Calculated properties

Measurements on Zr2Co (I4/mcm) find a volume of 18.62 Å³/atom (diffraction). We ran PBEsol, at 300 K with vibrations on Zr2Co (I4/mcm) and found that its volume at 300 K with vibrations by PBEsol is 17.78 Å³ per atom. We ran PBEsol, at 300 K with vibrations on sodium lanthanum sulfide (NaLa3S4) (Pm-3m, #221) and found that its volume at 300 K with vibrations by PBEsol is 24.45 Å³ per atom. Measurements on Zr3Sn (Pm-3n) find a volume of 22.31 Å³/atom (diffraction). We ran PBEsol, at 300 K with vibrations on Zr3Sn intermetallic (Cmcm, #63) and found that its volume at 300 K with vibrations by PBEsol is 21.71 Å³ per atom. As measured, DyPd2Sn (Fm-3m) has a volume of 18.97 Å³/atom (diffraction). When DyPd2Sn intermetallic (P6_3/mmc, #194) is calculated with PBEsol, at 300 K with vibrations, the volume at 300 K with vibrations by PBEsol is 19.76 Å³ per atom. We ran PBEsol, at 300 K with vibrations on yttrium rhodium phosphide (YRhP) (P6_3/mmc, #194) and found that its volume at 300 K with vibrations by PBEsol is 18.23 Å³ per atom. When sodium zirconium titanium nitride (NaZr3TiN5) (C2/m, #12) is calculated with PBEsol, at 300 K with vibrations, the volume at 300 K with vibrations by PBEsol is 11.44 Å³ per atom. We ran PBEsol, at 300 K with vibrations on PrMgPdZn3 intermetallic (R3m, #160) and found that its volume at 300 K with vibrations by PBEsol is 18.08 Å³ per atom. In experiments on LuPd (Pm-3m), the volume is 20.04 Å³/atom (diffraction). We ran PBEsol, at 300 K with vibrations on CsCl-type LuPd (Pm-3m, #221) and found that its volume at 300 K with vibrations by PBEsol is 19.69 Å³ per atom. We ran PBEsol, at 300 K with vibrations on vanadium molybdenum phosphide (V2MoP) (P4_2/mmc, #131) and found that its volume at 300 K with vibrations by PBEsol is 12.79 Å³ per atom. When BeS (Pm-3n) is calculated with PBEsol, at 300 K with vibrations, the volume at 300 K with vibrations by PBEsol is 17.87 Å³ per atom. We ran PBEsol, at 300 K with vibrations on zirconium molybdenum carbide (ZrMoC2) (P6_3/mmc, #194) and found that its volume at 300 K with vibrations by PBEsol is 11.26 Å³ per atom. Experimentally, C1 S1 Ti2 (P63/mmc) has a volume of 12.49 Å³/atom (diffraction). When C1 S1 Ti2 (P6_3/mmc, #194) is calculated with PBEsol, at 300 K with vibrations, the volume at 300 K with vibrations by PBEsol is 12.21 Å³ per atom. When thorium rhodium silicide (ThRhSi3) (I4mm, #107) is calculated with PBEsol, at 300 K with vibrations, the volume at 300 K with vibrations by PBEsol is 17.37 Å³ per atom. In experiments on Al8 C3 N4 (R-3m), the volume is 10.93 Å³/atom (diffraction). When Al8 C3 N4 (R-3m, #166) is calculated with PBEsol, at 300 K with vibrations, the volume at 300 K with vibrations by PBEsol is 11.15 Å³ per atom. When CrB4 (Immm) is measured, the volume is 7.48 Å³/atom (293 K, diffraction). We ran PBEsol, at 300 K with vibrations on CrB4 (Pnnm) and found that its volume at 300 K with vibrations by PBEsol is 7.30 Å³ per atom. We ran PBEsol, at 300 K with vibrations on NbOs3 intermetallic (P6_3/mmc, #194) and found that its volume at 300 K with vibrations by PBEsol is 14.80 Å³ per atom.